According to GGA-PBEsol, Y4Ca2SO7 in R3m has a lowest optical phonon at the zone centre (negative if imaginary) of 73.26 cm⁻¹, a mean electronic relative permittivity of 4.133, a long-wavelength refractive index (mean over directions) of 2.033 and a birefringence (extraordinary less ordinary index) of 0.021. At the WC level, InGaAl2Sb2As2 in Cm shows a density of states within about 0.4 eV of the Fermi level of 0.427 states/eV per atom. According to GGA-PBEsol, germanium disulfide (GeS2) in I-42d (+2.4% uniaxial strain along [110], other dimensions held) (remark: without LO-TO splitting) has a highest zone-center phonon of 393 cm-1. At the vdW-DF3-opt2 level, ordered Sn0.25Si0.75 in Cm shows a volume of 23.6 Å³/atom. At the HSE level, InB4NP4 in R3m shows a calculated band gap of 1.24 eV. At the PET-OMat-S+D3(BJ) (machine-learned potential) level, Mg4K2Cs2SbAs3 in I4mm shows a bulk modulus of 24 GPa. According to r²SCAN, cubic mercuric fluoride has a volume of 14.3 Å³/atom. Experiment gives it a volume of 14.17 Å³/atom (diffraction). According to rev-vdW-DF2, Ag3Na2Br5 in C2/m has an electron effective mass of 0.24 m_e.